In the lab, LiRhAl2 (Fm-3m) shows a volume of 13.35 Å³/atom (diffraction). Within DFT-PBEsol, LiRhAl2 [Fm-3m] is found to have a volume of 13 Å³/atom.
Within DFT (r2SCAN), PdAuBe [P4/mmm] is found to have a density of 13.00 g/cm³, an energy above competing phases of 49 meV/atom, a cohesive energy of 4.10 eV/atom and a states at Fermi level of 0.31 per eV per atom.
LiAgAs₂Te₄ [C2/m] was studied in r²SCAN+rVV10, where its energy above competing phases equals 35 meV/atom.
Ba₂IrH₄ [I4/mmm] was studied in DFT (r2SCAN), where its resistivity at 300 K of a square wire 8 nm wide in r2SCAN equals 39.3 μΩ cm.
MoAsTe [P6₃/mmc] was studied in r²SCAN+rVV10, where its density equals 7.43 g/cm³, its energy above competing phases equals 23 meV/atom and its cohesive energy equals 4.13 eV/atom.
ThSiH [Cmcm] was studied in r²SCAN+rVV10, where its net magnetic moment equals 0.0 μB/atom.
Within DFT (r2SCAN), Pb3UO6 [Pnma] is found to have an electronic permittivity of 5.58, a lowest optical vibration at Γ of 20 cm⁻¹, a highest vibration at Γ, with the longitudinal shift of 728 cm⁻¹ and a mean frequency of the polar vibrations of 64 cm⁻¹.
CaRhH7 [Cm] (gap: HSE06) was studied in the Bethe-Salpeter equation (on r²SCAN's bands, from HSE06's gap), where its photon energy of the first bright exciton (counted from HSE06's gap) equals 3.28 eV.
Within DFT (r2SCAN), Na₃AuN₄ [P3̄m1] is found to have a density of 4.46 g/cm³, an energy above competing phases of 86 meV/atom, a cohesive energy of 3.33 eV/atom and a states at Fermi level of 0.51 per eV per atom.
Within DFT (r2SCAN), MoI4F2 [I4/mmm] is found to have a least plasma energy over polarisations of 0.37 eV, a share of sunlight that a flat surface absorbs of 69 %, a plasmonic quality −ε1/ε2 at 633 nm of 0.00, a reflectance at 633 nm of 26 % and a transmittance of daylight through a film 10 nm thick of 65 %.
Within vdW-DF3-opt2, InGe₂SCl [P3m1] is found to have a volume of 26 Å³/atom.
Li2PbGeO4 [I-42m] was studied in DFT (r2SCAN), where its calculated least direct gap equals 3.65 eV.
RbScSe4 [P4/nbm] was studied in r²SCAN+rVV10, where its density equals 4.78 g/cm³, its energy above competing phases equals 19 meV/atom and its cohesive energy equals 3.87 eV/atom.
Within DFT (r2SCAN), PaHfMo2 [Fm-3m] is found to have a density of 13.10 g/cm³, an energy above competing phases of 89 meV/atom, a cohesive energy of 6.03 eV/atom and a states at Fermi level of 0.85 per eV per atom.
Within hybrid DFT (HSE06), Tl₄SnSe₃ [I4cm] is found to have a calculated least direct gap of 0.56 eV.
Within r²SCAN+D4, BNH₂ [P3m1] is found to have a formation energy of -0.7 eV/atom.